According to PBEsol, MgCdZnSe3 (Imm2) has a lattice constant a of 4.150 Å, a lattice constant b of 4.157 Å, a lattice constant c of 17.75 Å, a density of 4.763 g/cm³ and a mean distance to the nearest neighbour of 2.523 Å.

According to r2SCAN, MoRh6Sn (P4/mmm) (-2% biaxial strain in the (001) plane) has a density of states within about 0.2 eV of the Fermi level of 0.574 states/eV per atom, an energy relative to the unstrained cell of 16.02 meV/atom and a mean in-plane stress, positive in tension of -8.987 GPa.

In experiments on SbSBr (Pnma), the volume is 26.75 Å³/atom (diffraction). According to LDA, SbSBr (P3m1) has a volume of 26 Å³/atom.

According to PET-MAD-S 1.6 (machine-learned potential), Mg2AuGaSe4 (I-42m) has a formation energy of -0.9 eV/atom.

According to HSE06+D3, GeH3Cl (Cmc2_1) has a volume of 17 Å³/atom.

At the MACE-MPA-0+D3(BJ) (machine-learned potential) level, Ga2Al4P3As3 (Pm) shows a bulk modulus of 90 GPa.

At the PBEsol level, Ta4Mo3 (I4/mmm) (+1% uniaxial strain along [100]) shows a reflectance at 589 nm of 56.73 %, a refractive index at 589 nm of 3.494, an extinction coefficient at 589 nm of 3.478, a refractive index at 193 nm of 1.014 and an extinction coefficient at 193 nm of 3.127.

At the HSE06 level, Y2TaNbSn2 (P-4m2) shows a density of states within about 0.2 eV of the Fermi level of 0.792 states/eV per atom.

According to PBEsol, La3Rh2CdGa2 (Amm2) has a volume of 23 Å³/atom.

In experiments on unstrained WV2O6 (P42/mnm), the volume is 10.54 Å³/atom (diffraction). According to PET-OMat-S (machine-learned potential), trirutile WV2O6 (uniaxial [100] strain of +1.5%) has a volume of 11 Å³/atom.

At the TASK level, H3Te2 (P1) shows a hole mass (harmonic mean over directions) of 0.471 m_e.

At the r2SCAN level, Sc2AsSb (P6_3/mmc) shows a formation energy of -1.4 eV/atom.

According to PBEsol, Ag2HgSiSeTe3 (Cm) has a formation energy of -0.1 eV/atom.

At the HSE06 level, In2AsP (Imm2) shows a density of states within about 0.4 eV of the Fermi level of 0.415 states/eV per atom.

At the r2SCAN level, Sr3Al2Ge2 (Immm) shows a longest distance from Sr to its first shell of neighbours of 3.635 Å.

According to mBEEF, Ti3Nb3C4 (P3m1) (using the Ti3Cr3C4 cell parameters) has a density of states within about 0.2 eV of the Fermi level of 0.396 states/eV per atom.

At the PBEsol level, Al5N3As2 (I4/mmm) shows a volume of 13 Å³/atom.

According to GFN1-xTB (tight binding), Rh (Fm-3m) (+2.4% uniaxial strain along [111], other dimensions held) has an energy relative to the unstrained cell of 8.287 meV/atom and a uniaxial stress, positive in tension of 6.787 GPa.

At the MACE-MPA-0 (machine-learned potential) level, Ir3PbB (R-3m) shows an elastic constant C44 of 65.68 GPa, a Poisson's ratio (Hill average) of 0.336, a longitudinal speed of sound in a polycrystal of 4.305 km/s, a transverse speed of sound in a polycrystal of 2.142 km/s and an elastic Debye temperature of 289.4 K.

In the lab, TeO3 (R-3c) shows a volume of 11.27 Å³/atom (diffraction). At the r2SCAN+D3(BJ) level, TeO3 (Ama2) shows a volume of 15 Å³/atom.

At the SevenNet-l3i5+D3(BJ) (machine-learned potential) level, ScYAl2O6 (P-3m1) shows a bulk modulus of 186 GPa.

At the HSE06 level, cubic double perovskite Ba2ZnWO6 shows a computed band gap of 4.0 eV.

According to PBEsol, HfCr3N2 (P4mm) (remark: doubtful) has a volume of 11 Å³/atom.

At the HSE06 level, Ce2Li2O2TeS (Imma) shows a net magnetic moment of 0.2 μB/atom.